Computed values

When trigonal AlWCN in P3m1 is calculated with PET-OMAD-S (machine-learned potential), the mean atomic volume is 11.7 Å³ per atom.
When hexagonal La-Cu compound LaCu2 in P6/mmm (under 10 GPa pressure) is calculated with optB88-vdW, the DOS within ~0.2 eV of E_F is 0.601 states/eV per atom and the ⟨v_F⟩ is 5.365 10⁵ m/s.
We ran hybrid DFT (HSE06) on trigonal yttrium aluminum nitride (Y2AlN3) in P-3m1 and found that its theoretical E_g (direct) is 2.528 eV.
When CsCl-type RuAl is calculated with DFT-PBEsol, the DOS within ~0.2 eV of E_F is 0.778 states/eV per atom, the ⟨v_F⟩ is 5.671 10⁵ m/s, the free-carrier plasma energy averaged over all directions is 7.900 eV and the orientation-averaged ρλ product is 5.506 10⁻¹⁶ Ω m².
Experiment gives unstrained MgO (rock salt, Fm-3m) a band gap of 7.83 eV. We ran DFT-PBE on rock-salt MgO (+1.5% [110]/[001] shear strain) and found that its theoretical VBM–CBM gap is 4.44 eV.
When tetragonal ordered InP0.5Sb0.5 in P-4m2 is calculated with DFT-PBEsol, the modulus of rigidity (Hill average) is 24.38 GPa, the modulus of elasticity (Hill average) is 63.31 GPa, the elastic modulus C11 is 89.92 GPa, the elastic modulus C12 is 25.54 GPa, the elastic modulus C13 is 40.94 GPa and the elastic modulus C33 is 75.60 GPa.
We ran HSE06@PBE on calcite-type CdCO3 and found that its theoretical VBM–CBM gap is 4.66 eV.
Measurements on Ca3NGe (Pm-3m) find a = 4.757 Å (powder X-ray diffraction). When antiperovskite Ca3NGe is calculated with DFT-PBEsol, the crystal density is 3.181 g/cm3, the mean NN distance is 2.578 Å, the lattice constant a is 4.762 Å and the mean distance between the germanium site and the 12 closest atoms is 3.367 Å.
When tetragonal ordered BeSe0.5S0.5 in P-4m2 is calculated with DFT-PBEsol, the average lattice thermal conductivity at room temperature is 85.16 W/mK, the in-plane (⊥ c) lattice thermal conductivity at room temperature is 93.88 W/mK, the c-axis lattice thermal conductivity at room temperature is 67.71 W/mK and the mean phonon thermal conductivity κ_ph at room temperature, excluding phonon-isotope scattering is 117.8 W/mK.
When half-Heusler MgAuSn in F-43m is calculated with PET-OMAD-S (machine-learned potential), the modulus of rigidity (Hill average) is 30.89 GPa, the modulus of elasticity (Hill average) is 81.08 GPa, the elastic modulus C11 is 104.8 GPa, the elastic modulus C12 is 55.63 GPa, the elastic modulus C44 is 35.99 GPa and the VRH Poisson's ratio is 0.312.
When Ta2MoCN2 in Amm2 is calculated with DFT-PBEsol, the intrinsic resistivity at 300 K is 14.9 μΩ-cm.
We ran DFT-PBEsol on O3-NaScO2 ((0001) biaxial strain, ε = -1%) and found that its hole conductivity effective mass (directional harmonic mean) is 0.970 m0, its energy difference ΔE with respect to the unstrained lattice is 2.606 meV/atom and its mean in-plane stress (negative in compression) is -3.406 GPa.